Computed values

- elemental silicon-XII, +1% biaxial strain in the (0001) plane: SevenNet-0 (machine-learned potential) cell volume per atom 19 Å^3/atom; vs experiment: unstrained Si (Fd-3m): volume = 20.02 Å³/atom (300 K, diffraction)
- InGaN2 (Cm): HSE06@PBE calculated band gap 1.5 eV; vs experiment: In0.5Ga0.5N (alloy, wurtzite, P63mc): band gap = 1.75 eV (film, 295 K, optical absorption)